Calculated properties

Calculations on W2MoSi6 (space group Immm) with PBE yield a heat of formation of -0.4 eV/atom.
Calculations on Ag2CO3 (space group P21/m) (-2.4% uniaxial strain along [010]) with GLLB-SC yield a harmonic average of the effective mass of holes over crystal directions of 1.184 m₀.
With LDA, we obtain for rhombohedral NaAlSSe (space group R3m) a mean atomic volume of 24 Å^3/atom.
With r²SCAN+rVV10, we obtain for monoclinic ordered AlSe$_{0.625}$S$_{0.375}$ (space group Cm) (remark: doubtful: it includes the strain energy of another functional's geometry) a heat of formation of -0.9 eV/atom.
Calculations on α-molybdenum(VI) oxide (uniaxial strain ∥ [100]: +2%) with LDA yield a mean atomic volume of 12 Å^3/atom. In experiments on unstrained MoO3 (Pnma), the volume is 12.68 Å³/atom (293 K, diffraction).
Calculations on tetragonal strontium aluminum tantalate (space group P4/mmm) with AM05 yield a computed E$_{g}$ of 1.1 eV.
With LDA, we obtain for triclinic silica (space group P1) (+1% biaxial strain parallel to (001), zero out-of-plane strain) (remark: doubtful) a harmonic average of the effective mass of holes over crystal directions of 4.523 m₀.
Calculations on Sn2S2SeTe (space group P3m1) (-1.5% uniaxial strain along [0001]) with PBE+D3(BJ) yield a cell parameter a of 3.805 Å, a c-axis lattice parameter of 23.83 Å, a volumetric mass density of 5.649 g/cm³, an average nearest-neighbor distance ⟨d$_{NN}$⟩ of 2.699 Å, a min. Sn–1NN distance of 2.619 Å and a maximum first-shell Sn–neighbour separation r$_{max}$ of 2.933 Å.
Calculations on tetragonal RuCoNi$_{2}$Si$_{8}$ (space group P4mm) ((001) biaxial strain, ε = +0.5%) with PBE yield a mean atomic volume of 14 Å^3/atom.
Calculations on trigonal hafnium trichloride (space group P$\bar{3}$1m) with rVV10 yield a computed E$_{g}$ of 0.0 eV.
With LDA, we obtain for a 2D sheet of ZrSnS$_{4}$ (+1% in-plane biaxial strain) an E$_{vac}$ − E$_{VBM}$ of 6.7 eV.
With PBEsol, we obtain for orthorhombic ordered W$_{0.2}$Mo$_{0.8}$C (space group Amm2) ((001) biaxial strain, ε = -1.6%) a computed E$_{g}$ of 0.0 eV.
Calculations on Ti5Si3 (space group P63/mcm) with PBE yield a mean atomic volume of 16 Å^3/atom. Measurements on Ti5Si3 (P63/mcm) find a volume of 15.57 Å³/atom (diffraction).
With r2SCAN, we obtain for rhombohedral GaAlO$_{3}$ (space group R$\bar{3}$c) a mean atomic volume of 9 Å^3/atom.
With PBEsol, we obtain for orthorhombic KBiTi$_{2}$O$_{6}$ (space group Amm2) (lattice parameters set to KBiHf$_{2}$O$_{6}$ values) a harmonic average of the effective mass of holes over crystal directions of 1.670 m₀.
With PET-MAD-S 1.6+D3(BJ) (machine-learned potential), we obtain for monoclinic YScGaN$_{3}$ (space group Cm) ((001) biaxial strain, ε = +1.5%) a mean atomic volume of 12 Å^3/atom.